Calculated properties

crystal & space group & experiment & theory & computed band-gap energy [eV] \\
\hline
LaScO3 & P3m1 & LaScO3 (Pnma): band gap 6.0 eV (onset of optical conductivity) & DFT (PBEsol) & 3.53 \\